First-principles data

SevenNet-l3i5 (machine-learned potential) gives InY₃N₄ (R3̄m, rhombohedral) (uniaxial [0001] strain of -1.6%) a V/N of 14.2 A^3/atom.

PET-OMAD-S (machine-learned potential) predicts that orthorhombic NiGe (Pnma) (+1.6% biaxial strain in the (001) plane) has a V/N of 13.3 A^3/atom. When unstrained NiGe (Pnma) is measured, the volume is 13.40 Å³/atom (diffraction).